r²SCAN+D3(BJ)-ATM predicts that Zr₂NbN (P6₃/mmc) has an average volume per atom of 16.7 Å3/atom.
HISS gives Ge₇Si₃ (R3m) an average volume per atom of 21.6 Å3/atom.
When unstrained WP2 (Cmc21) is measured, the volume is 14.64 Å³/atom (diffraction). r²SCAN gives orthorhombic tungsten diphosphide ((001) biaxial strain, ε = -2%) an average volume per atom of 14.4 Å3/atom.
r²SCAN+SOC predicts that Ca2Au (Cmce) (+0.5% uniaxial strain along [100]) has an average volume per atom of 34.0 Å3/atom.
SevenNet-0 (machine-learned potential) predicts that BaRh₃Al₂ (P6/mmm) has an average volume per atom of 18.5 Å3/atom.
HSE06 predicts that Na2AsF5 (I4mm) has an average volume per atom of 14.4 Å3/atom.
r²SCAN predicts that MgIn₂SnAs₄ (I-42m) has an average volume per atom of 28.1 Å3/atom.
PBEsol predicts that Pt₂CuAl₃ (P4/mmm) has an average volume per atom of 13.9 Å3/atom.
Measurements on NiSe (P63/mmc) find a volume of 15.51 Å³/atom (diffraction). BEEF-vdW predicts that NiSe (R-3m) has an average volume per atom of 19.2 Å3/atom.
vdW-DF3-opt1 gives TaNbPd₂ (P4mm) an average volume per atom of 16.3 Å3/atom.
r²SCAN gives PbCO₂Cl (C2/m) an average volume per atom of 16.5 Å3/atom.
HSE06 predicts that Cs2Ga2As2O (C2/m) has an average volume per atom of 27.0 Å3/atom.